First-principles data

[PET-OMAD-S (machine-learned potential)] orthorhombic InAl7N2Sb6 (Pmm2, No. 25): lowest zone-centre optic mode frequency (negative when imaginary) = -190.2 1/cm
[r²SCAN] orthorhombic SrEuPd2As2 (Imm2, No. 44): ΔHf = -1.13 eV atom⁻¹
[HSE] Sn2Si5C (P3m1): electronic density of states near the Fermi level (within about 0.2 eV) = 0.153 states/eV per atom
[r²SCAN] tetragonal Li2GeBr4 (I4/mmm, No. 139): calculated direct band gap = 1.324 eV
[r²SCAN] Ga2O3 (Ia-3): mass density = 6.219 g/cm^3, average distance from each atom to its closest neighbor = 1.943 angstrom, unit cell dimension a = 9.286 angstrom, average of the 6 shortest interatomic distances from the Ga site = 2.002 angstrom [experiment: Ga2O3 (Ia-3): a = 9.255 Å (film, X-ray diffraction); Ga2O3 (α, R-3c): density 6.4 g/cm³]
[GGA-PBEsol] BaInAlF6 (P312): effective mass of electrons = 0.93 mₑ
[N12] Au2CuAgIn4Te8 (Amm2): cell volume per atom = 32.3 Å3/atom
[GGA-PBEsol] triclinic AuCu2GaS4 (P1, No. 1): electronic density of states near the Fermi level (within about 0.4 eV) = 0.565 states/eV per atom, relative energy E_rel (reference: I-42m ordering) = 1.657 meV per atom